Calculated properties

Crystal; Space group; Case; Method; Remark; Computed energy gap [eV]; expt.
PbMg₃SrN₄; Cm, no. 8; +3% uniaxial strain along [001], other dimensions held; HSE06; -; 1.25; -
Pb2GeMgTe4; Cmmm; -; HSE06; -; 0.24; -
CuTeAsSe; R3m, no. 160; -; r2SCANh; -; 0.88; -
CsCl-type CoSi; Pm-3m; spins alternating (110) planes; PBEsol; -; 0.00; -
ordered MgSe₀.₁₂₅Te₀.₈₇₅; Fmm2, no. 42; -; r²SCAN; -; 2.92; -
HfWO₄; P4/nbm, no. 125; -; PBEsol; doubtful: a missing or small moment may come from starting with too little spin, or none; 0.00; -
Hf2Ni2AlAs; I-42d; +2% uniaxial strain along [001]; evGW@r2SCAN; -; 1.06; -
Al₂ZnSe₄; R3̄m, no. 166; +2% biaxial strain in the (0001) plane; HSE06+D3; -; 1.77; unstrained Al2ZnSe4 (I-4): band gap 3.52 eV (13 K, optical energy gap)
Pd₃Ti₃Si₂Ge; P6̄, no. 174; -; HSE06; -; 0.00; -
Y5SiS4; I4/m; -; HSE06; -; 0.00; -
rock-salt ScN; Fm-3m; +0.75% biaxial strain in the (110) plane; HSE06; -; 0.89; unstrained ScN (Fm-3m): band gap 0.9 eV
Ag₂CaLi₂P₂; R3̄m, no. 166; -2.4% biaxial strain in the (10-10) plane, other dimensions held; r²SCAN; -; 0.00; -
alpha-MoNiO₄; -; +0.8% biaxial strain in the (100) plane; B3PW91; -; 4.28; unstrained MoNiO4 (C2/m): band gap 2.2 eV
ordered TiSe₁.₅Te₀.₅; P6̄m2, no. 187; -; HSE06+D3(BJ); -; 0.00; -
CuAu-ordered CuInS2; P-4m2; -0.8% biaxial strain in the (001) plane; PBE0; -; 1.29; unstrained CuInS2 (chalcopyrite, I-42d): band gap 1.53 eV
TbNiBi; F-43m; -; r²SCAN; -; 0.39; -
Mg3Sn4GeO8; Pm; at 3 GPa; LDA; -; 0.38; -
CaAg2TiSSe3; P1; -; HSE06; -; 1.28; -
SnSe; P6₃/mmc, no. 194; -; HSE06; -; 0.00; SnSe (orthorhombic GeSe-type, Pnma): band gap 0.92 eV
Al₄Ag₂PtRh; P4mm, no. 99; -; HSE06; -; 0.00; -
Sn₂CaSe₃; P3̄m1, no. 164; -; mTASK; -; 1.18; -
CO₂; P4₂/mnm, no. 136; at 8 GPa; LDA; -; 5.69; -
CsGeSbI₆; P312, no. 149; -; revPBE0; -; 3.76; -
SnBiPS₆; R3, no. 146; -1.5% biaxial strain in the (0001) plane; r2SCAN+D3(BJ); -; 0.81; -